Computed values

CuV2Te4 in Pm, (001) surface, slab: large by RPBE -> CO adsorption energy (RPBE) -0.961 eV
ringwoodite (magnesium orthosilicate) by r2SCAN -> atomic volume 9.3 Å^3/atom; vs observed: volume = 9.36 Å³/atom (diffraction)